| Crystal | Symmetry | Case | lab value | Method | Remark | Result |
|---|---|---|---|---|---|---|
| titania | I41/amd | - | TiO2 (P42/mnm): volume = 10.38 Å³/atom (diffraction) | DFT (PBEsol) | - | volume 24.3 Å³/atom |
| ZrMoS2Te2 | P-6m2 | - | - | DFT-LDA | doubtful: it includes the strain energy of another functional's geometry | formation energy -0.91 eV/atom |
| C4Cl3CoO4Ge | R3 | P = 2 GPa | - | r2SCAN+D3(BJ) | - | lowest optical phonon at the zone centre (negative if imaginary) 74.88 cm⁻¹ |
| indium(III) oxide | C2/m | - | In2O3 (Ia-3): electron mass = 0.3 m_e (crystalline) | DFT (PBEsol) | - | mean electron effective mass 0.12 m_e |
| AgPbI3 | Cmcm | - | - | DFT (PBEsol) | - | mean electron effective mass 0.36 m_e |
| CrSbBi | C2/m | - | - | r2SCAN+rVV10 | - | mean distance from the Cr site to its 13 nearest neighbours 2.804 Å |
| Sc2Au2Cd3 | R-3m | - | - | r2SCAN meta-GGA | - | volume 20.6 Å³/atom |
| Mo3CAs | Cmcm | under biaxial strain of +1.5% in the (001) plane | - | HSE06 hybrid DFT | - | volume 13.6 Å³/atom |
| SrPbW2S8 | I-4 | - | - | HSE06 hybrid DFT | - | volume 26.2 Å³/atom |
| scheelite calcium tungsten oxide | - | -3% [001] uniaxial strain | - | r2SCAN meta-GGA | - | calculated smallest direct gap 4.468 eV |
| Ni3AgCu2Al2 | Pmmm | - | - | MACE-MPA-0 (machine-learned potential) | - | lowest optical phonon at the zone centre (negative if imaginary) 105.0 cm⁻¹ |
| Rb2Sc2Bi2Se | I4/mmm | - | - | DFT (PBEsol) | - | calculated band gap 0.00 eV |